{"compound": "V-Rh-Pd compound V6RhPd", "space_group": "#200", "method": "HSE06", "volume per atom [Å³/atom]": 13.3}
{"compound": "lithium lanthanum silicide (Li2LaSi2)", "space_group": "#123", "method": "PET-OMAD-S (machine-learned potential)", "volume per atom [Å³/atom]": 19.5}
{"compound": "Ag-Cu compound Ag9Cu", "space_group": "#47", "method": "PET-MAD-S 1.6 (machine-learned potential)", "volume per atom [Å³/atom]": 16.9}
{"compound": "mercury silver arsenide (HgAg4As2)", "space_group": "#166", "method": "PBEsol", "volume per atom [Å³/atom]": 18.2}
{"compound": "erbium silver telluride (ErAgTe2)", "space_group": "#113", "system": "under 1 GPa pressure", "method": "CHGNet 0.3.0 (machine-learned potential)", "remark": "doubtful: it relaxed to a cell whose proportions differ from the given one's by over 8%", "volume per atom [Å³/atom]": 29.3}
{"compound": "GaSeF", "space_group": "#186", "method": "HSE12", "volume per atom [Å³/atom]": 15.8}
{"compound": "Si2GeSn", "space_group": "#25", "system": "(001) biaxial strain, ε = +1.5%", "method": "PET-OMAD-S (machine-learned potential)", "volume per atom [Å³/atom]": 24.2}
{"compound": "InSbTe2", "space_group": "#12", "system": "under 2 GPa pressure", "method": "r2SCAN", "volume per atom [Å³/atom]": 35.2}
{"compound": "zirconium platinum phosphide (Zr3Pt4P4)", "space_group": "#121", "method": "PBEsol", "volume per atom [Å³/atom]": 19.0}
{"compound": "Y-Hf-Pt compound YHfPt6", "space_group": "#38", "method": "PBEsol", "volume per atom [Å³/atom]": 16.2}
{"compound": "barium manganese phosphide (BaMnP)", "space_group": "#129", "method": "LDA", "volume per atom [Å³/atom]": 23.5}
{"compound": "TaV3B4", "space_group": "Cm", "system": "Cm order", "method": "SevenNet-l3i5 (machine-learned potential)", "volume per atom [Å³/atom]": 9.8}
{"compound": "strontium tin lead oxide (Sr8SnPbO12)", "space_group": "#148", "system": "+1% [11-20] uniaxial strain", "method": "PBEsol", "volume per atom [Å³/atom]": 15.6}
{"compound": "Cu5WSi4", "space_group": "P4/mmm", "method": "r²SCAN+rVV10", "volume per atom [Å³/atom]": 12.8}
{"compound": "Ti3NiS6", "space_group": "R-3", "system": "+1.6% biaxial strain in the (0001) plane", "method": "PBEsol", "volume per atom [Å³/atom]": 16.4, "measured": "unstrained Ti3NiS6 (R-3): volume = 16.95 Å³/atom (diffraction)"}
{"compound": "SbNiCl6", "space_group": "#148", "system": "under 3 GPa pressure", "method": "r2SCAN", "volume per atom [Å³/atom]": 21.5}
{"compound": "lanthanum tin nitride (La3SnN2)", "space_group": "#139", "system": "under 3 GPa pressure", "method": "r2SCAN", "volume per atom [Å³/atom]": 23.8}
{"compound": "mercury zinc selenide (HgZnSe2)", "space_group": "#26", "method": "PBEsol", "volume per atom [Å³/atom]": 25.5}
{"compound": "lanthanum zirconium oxide (La2Zr2O7)", "space_group": "#227", "system": "(111) biaxial strain, ε = +1.2%", "method": "r2SCAN", "volume per atom [Å³/atom]": 14.6, "measured": "unstrained La2Zr2O7 (Fd-3m): volume = 14.35 Å³/atom (diffraction)"}
{"compound": "BeCN2", "space_group": "#122", "system": "(001) biaxial strain, ε = -0.75%", "method": "mBEEF", "volume per atom [Å³/atom]": 9.4}
{"compound": "Mn4HgGaC2", "space_group": "P-6m2", "system": "spins alternating (11-20) planes", "method": "PBEsol", "volume per atom [Å³/atom]": 11.6}
{"compound": "Mg-Ta-Pd compound MgTaPd6", "space_group": "#123", "method": "HSE06", "volume per atom [Å³/atom]": 15.2}
{"compound": "hafnium niobium tungsten carbide (Hf2Nb2WC5)", "space_group": "#160", "method": "r2SCAN", "volume per atom [Å³/atom]": 11.5}
{"compound": "Ca-La-Co-Bi compound CaLa2CoBi", "space_group": "#74", "system": "(001) biaxial strain, ε = -1%", "method": "r2SCAN", "volume per atom [Å³/atom]": 29.0}
{"compound": "C6H5IN2", "space_group": "#2", "method": "rVV10", "volume per atom [Å³/atom]": 13.2}
{"compound": "mercury iodide (HgI)", "space_group": "#139", "method": "HSE06+D3", "volume per atom [Å³/atom]": 37.2, "measured": "volume = 34.92 Å³/atom (150 K, diffraction)"}
{"compound": "LaHfSbO6", "space_group": "P312", "system": "+0.5% biaxial strain in the (11-20) plane", "method": "MS1", "volume per atom [Å³/atom]": 14.5}
{"compound": "chromium tantalum nitride (CrTaN2)", "space_group": "#8", "method": "r2SCAN", "volume per atom [Å³/atom]": 9.9}
{"compound": "thallium oxide (Tl2O)", "space_group": "#166", "system": "+0.75% [11-20] uniaxial strain", "method": "rev-vdW-DF2", "volume per atom [Å³/atom]": 23.4, "measured": "unstrained Tl2O (R-3m): volume = 22.51 Å³/atom (diffraction)"}
{"compound": "2Ha-TaSe2", "method": "rVV10", "volume per atom [Å³/atom]": 23.1, "measured": "volume = 21.58 Å³/atom (diffraction)"}
{"compound": "Sn2GePb5", "space_group": "Imm2", "method": "r2SCAN", "volume per atom [Å³/atom]": 37.8}
{"compound": "V-Rh compound VRh", "space_group": "#123", "system": "-1% [100] uniaxial strain", "method": "optB88-vdW", "volume per atom [Å³/atom]": 13.6, "measured": "unstrained VRh (P4/mmm): volume = 13.58 Å³/atom (diffraction)"}